Calculated properties

K2Ag4BiAs [Pmm2] | HSE06 | V/N: 28.7 Å³/atom
CsRbLi2Se2 [P4mm] | LDA | hole conductivity effective mass (directional harmonic mean): 0.830 m_e
Ce2O2Te [P-3m1] | PBEsol | DOS within ~0.2 eV of EF: 2.321 states/eV per atom | spin polarization near the Fermi level: 91.86 % | G_VRH: 53.42 GPa | polycrystalline Young's modulus (Hill): 134.6 GPa | elastic stiffness constant C11: 158.1 GPa | elastic stiffness constant C12: 62.98 GPa
Ga7AlS8 [P3m1], uniaxial ε_[11-20] = +1%, ε⊥ = 0 | r²SCAN+D3(BJ) (remark: without LO-TO splitting) | highest optical phonon frequency at Γ: 462 cm⁻¹
Hf2Ta2Al3 [P6/mmm] | PET-OMat-S (machine-learned potential) | V/N: 17.8 Å³/atom
LiYTe2 [P3m1] | PBEsol | K0: 31 GPa
Ta2GeSi3 [Cm], constrained to the W2GeSi3 lattice | HSE06 | calculated bandgap: 0.00 eV; vs experiment: unstrained TaGe0.5Si1.5 (alloy): band gap = 0 eV (metallic, no gap)
MgRuSn [Pmmm], constrained to the MgRuGa lattice | HISS (remark: without LO-TO splitting) | highest optical phonon frequency at Γ: 385 cm⁻¹
Ag2Al2STeSe2 [C2], ε_biax = -0.5% in the (001) plane | r2SCAN | lowest optical phonon frequency at Γ (imaginary shown as negative): 29.51 cm⁻¹ | ⟨ε∞⟩: 6.300 | directionally averaged long-wavelength refractive index: 2.510
ScBrI2 [C2/m], P = 1.5 GPa | r²SCAN+D3(BJ) | V/N: 32.8 Å³/atom
NbRu2Mo5 [I4/mmm] | PET-OMAD-S (machine-learned potential) | lowest optical phonon frequency at Γ (imaginary shown as negative): -85.91 cm⁻¹
RbK2NaBr4 [P2/m] | GW (G0W0 from r²SCAN) | calculated bandgap: 7.04 eV
Sn3S3Se2Te [P3m1] | r2SCAN | DOS within ~0.2 eV of EF: 0.148 states/eV per atom
I8Br3Cl [P1] | r²SCAN+D3(BJ) | ⟨ε∞⟩: 6.405 | directionally averaged long-wavelength refractive index: 2.531
zincblende CdS [F-43m] | r²SCAN+D3(BJ) | V/N: 24.9 Å³/atom; vs experiment: volume = 24.81 Å³/atom (diffraction)
BaAu [P6_3/mmc] | PBEsol (remark: doubtful) | phonon-limited basal-plane resistivity at 300 K: 39.32 μΩ·cm | electron-phonon coupling parameter: 0.324 | 300 K electron mean free path: 8.430 nm
VMo3Cu4Al4 [I4mm] | MACE-MPA-0 (machine-learned potential) (remark: without LO-TO splitting) | highest optical phonon frequency at Γ: 292 cm⁻¹
Cs2VI3F [Immm], +1% [010] uniaxial strain | PBEsol | DOS within ~0.2 eV of EF: 0.405 states/eV per atom | spin polarization near the Fermi level: 100 % | largest single-site spin moment (m_max): 2.321 μ_B | energy difference ΔE with respect to the unstrained lattice: 0.304 meV atom⁻¹ | uniaxial stress (+ tensile, − compressive): 0.371 GPa
ZrAuCu4 [F-43m], -1.6% biaxial strain in the (111) plane | HSE06 | V/N: 13.8 Å³/atom
hcp Ru [P63/mmc], +3% uniaxial strain along [11-20] | rev-vdW-DF2 | DOS within ~0.2 eV of EF: 0.836 states/eV per atom | mean Fermi speed: 6.300 10⁵ m/s | energy difference ΔE with respect to the unstrained lattice: 17.81 meV atom⁻¹ | uniaxial stress (+ tensile, − compressive): 12.98 GPa
Hg2Cd2Se3Te [Pm], ε_biax = -0.75% in the (100) plane | Stillinger-Weber (force field) | lowest optical phonon frequency at Γ (imaginary shown as negative): 51.19 cm⁻¹
AlAs [P4/nmm] | MS-PBEl | calculated bandgap: 0.43 eV; vs experiment: AlAs (F-43m): band gap = 2.16 eV (298 K)
Mg3Zn2SeTe4 [R3m] | PBEsol (remark: without LO-TO splitting) | highest optical phonon frequency at Γ: 312 cm⁻¹
MgTiN2 [R-3m] | PBEsol | V/N: 9.7 Å³/atom